DFT results

Compound  Space group  System  Method  Remark  Result  observed
ε-Bi2O3  Pccn  (001) facet, 5.6 Å film  GGA-PBEsol  -  calculated smallest direct gap 1.548 eV  bulk Bi2O3 (β, tetragonal, P-421c): band gap = 2.58 eV
cubic Fe  Fm-3m  (111) facet, 11.8 Å film  r²SCAN  doubtful  density of states within about 0.2 eV of the Fermi level 1.938 states/eV per atom  -
Al3PAsSb  Cm  neutral Sb vacancy, 36-atom cell  GGA-PBEsol  -  mean outward shift of the defect site's first shell of neighbours -0.217 Å; largest shift of a host atom 0.616 Å  -
WMoS4  Cm  sheet, 1 layer  optB88-vdW  doubtful: it includes the strain energy of another functional's geometry  formation energy -0.98 eV per atom  -
BiSbS3  -  isolated sheet  r²SCAN  -  ionization potential 6.04 eV  -
HfSnSiGeO8  Cmm2  -  GGA-PBEsol  -  volume 10.4 Å³ per atom  -
monoclinic Hf2Al3NbC6  C2  -  r²SCAN  -  density of states within about 0.4 eV of the Fermi level 0.387 states/eV per atom  -
cubic PbGe  F-43m  (110) facet, 13.7 Å film  GGA-PBE  -  surface energy 0.49 J/m²  -
orthorhombic AgTlTe  Pnma  (010) facet, 4.9 Å film  MACE-MPA-0 (machine-learned potential)  -  surface energy 0.14 J/m²  -
GeSi5C5Sn  Cm  neutral Si vacancy (site 5 of 5), 36-atom cell, from the pure elements  PET-MAD-S 1.6 (machine-learned potential)  -  formation energy 0.79 eV  -
trigonal Cd2HgSTe2  P3m1  substitutional bromine on the tellurium site (next to 1 Cd and 3 Hg), 1 in 8  LDA  -  calculated gap between filled and empty levels 0.000 eV  -
trigonal SrPbHf2Si6O18  P312  -  HSE06@PBE  -  calculated band gap 5.60 eV  -
rhombohedral ZrNCl  R-3m  -  SevenNet-0+D3(BJ) (machine-learned potential)  -  volume 17.5 Å³ per atom  volume = 17.29 Å³/atom (diffraction)
monoclinic HfZrO4  Pc  (010) facet, 10.5 Å film  PBE0@PBE  -  calculated band gap 6.56 eV  -
vacancy-ordered double perovskite Rb2TiCl6  -  (111) facet, 11.8 Å film  GGA-PBE  -  mean distance to the nearest neighbour 2.613 Å; distance between the film's outermost nuclei 8.684 Å; shortest distance between two atoms 2.342 Å  -
wurtzite GaN  P63mc  neutral Ga vacancy, 36-atom cell, Ga-rich  PBE+D3(BJ)  doubtful: it includes the strain energy of another functional's geometry  formation energy 7.35 eV  -
R-Nb2O5  C2/m  -  r²SCAN  -  volume 14.0 Å³ per atom  volume = 14.64 Å³/atom (diffraction)
tetragonal TlAlF4  I4/mcm  neutral vacant thallium site, 24-atom cell  GGA-PBEsol  doubtful  net spin moment of the cell 0.334 μB; largest spin moment on one atom 0.100 μB  -
zinc-blende BAs  -  (110) facet, 11.9 Å film  GGA-PBE  -  ionization potential 5.12 eV  -
monoclinic HfTaS2Te2  P2/m  isolated sheet, 2 layers  PBE+D3(BJ)  -  work function 4.65 eV  -
ZrTaB2  R-3m  (10-10) surface, 3.9 Å film  PET-MAD-S 1.6 (machine-learned potential)  -  surface energy 2.80 J/m²  -
InI  -  isolated sheet  GGA-PBE  -  electron affinity 2.74 eV  -
monoclinic ZrPtSe4  P2/m  isolated sheet, 3 layers  PBE+D3(BJ)  doubtful: the cells may differ in a second way, such as a distortion that only some of them made, so their differences needn't come from the stated change  mean distance to the nearest neighbour 2.566 Å; height between the outermost atoms 15.06 Å; mean spacing of the layers 5.833 Å  -
hexagonal InGa2N3  P6_3mc  neutral vacant gallium site (site 1 of 2), 36-atom cell  GGA-PBE  doubtful: the moment doesn't fit the electron count, so bands are partly filled on this k-mesh  net spin moment of the cell 2.558 μB; largest spin moment on one atom 0.263 μB  -
tetragonal NaS2  I-42d  (110) facet, 6.9 Å film  GGA-PBE  -  calculated smallest direct gap 1.993 eV  -
B11 TiAg  P4/nmm  (100) facet, 5.7 Å film  GGA-PBEsol  -  surface energy 1.84 J/m²  -
tetragonal Pb4SnSe5  I4/mmm  (110) facet, 9.1 Å film  PET-MAD-S 1.6 (machine-learned potential)  -  surface energy 0.31 J/m²  -
rutile TiO2  P42/mnm  neutral Ti vacancy, 24-atom cell  GGA-PBE  doubtful: the moment doesn't fit the electron count, so bands are partly filled on this k-mesh  net spin moment of the cell 3.858 μB; largest spin moment on one atom 0.668 μB  -
Ge2Sb2Se5  -  isolated sheet  r²SCAN  -  electron affinity 4.57 eV  -
trigonal Pd5Ni  P-3m1  (10-10) facet, 9.6 Å film  r²SCAN  -  work function 4.84 eV  -
orthorhombic InAlN2  Pna2_1  (010) facet, 13.3 Å film  GGA-PBEsol  -  ionization potential 5.62 eV  -
In2GaAs2Sb  P3m1  (11-20) surface, 6.5 Å film  WC  doubtful: it includes the strain energy of another functional's geometry  surface energy 0.49 J/m²  -